PET-MAD-S 1.6 (machine-learned potential) run on Mg5HgSe2Te4 (P3m1) (remark: without LO-TO splitting) finished: highest zone-center phonon frequency = 314 cm⁻¹
LDA run on NaZn2Mg2 (I4/mmm) (remark: without LO-TO splitting) finished: highest zone-center phonon frequency = 236 cm⁻¹
PBEsol run on hexagonal La2O3 (P-3m1) (remark: without LO-TO splitting) finished: highest zone-center phonon frequency = 439 cm⁻¹ [observed: highest zone-centre phonon = 408 cm⁻¹ (single crystal, Raman spectroscopy)]
PBEsol run on ThCr2Si2-type BaCu2S2, uniaxial strain ∥ [100]: +2% (remark: without LO-TO splitting) finished: highest zone-center phonon frequency = 298 cm⁻¹
PBEsol run on PtGeSTe (R3m) (remark: without LO-TO splitting) finished: highest zone-center phonon frequency = 229 cm⁻¹
PBEsol run on dhcp Al (P63/mmc) (remark: without LO-TO splitting) finished: highest zone-center phonon frequency = 323 cm⁻¹
PBEsol run on Cd2Zn2S3Se (P3m1) (remark: without LO-TO splitting) finished: highest zone-center phonon frequency = 331 cm⁻¹
LDA run on ordered Mg0.5Zn0.5O (P3m1) (remark: without LO-TO splitting) finished: highest zone-center phonon frequency = 560 cm⁻¹
PBE run on ordered Si0.5Ge0.5 (Fm-3m) (remark: without LO-TO splitting) finished: highest zone-center phonon frequency = 192 cm⁻¹ [observed: Si0.5Ge0.5 (diamond-type random alloy, Fd-3m): highest zone-centre phonon = 490 cm⁻¹ (film, 300 K, Raman scattering)]
PET-OMAD-S (machine-learned potential) run on NaCdP (P6_3mc) (remark: without LO-TO splitting) finished: highest zone-center phonon frequency = 271 cm⁻¹
PET-MAD-S 1.6 (machine-learned potential) run on Au3CuBi4 (P2/m) (remark: without LO-TO splitting) finished: highest zone-center phonon frequency = 152 cm⁻¹
SevenNet-0 (machine-learned potential) run on ScYO3 (P3m1), at a pressure of 10 GPa (remark: without LO-TO splitting) finished: highest zone-center phonon frequency = 592 cm⁻¹